Calculated properties

| Crystal | Space group | lab value | Method | Volume [Å³ per atom] |
|---|---|---|---|---|
| Sr-Cu-Ga compound SrCu2Ga | C2/m | SrCu2Ga (R-3m): volume = 20.96 Å³/atom (diffraction) | HSE06 | 21.4 |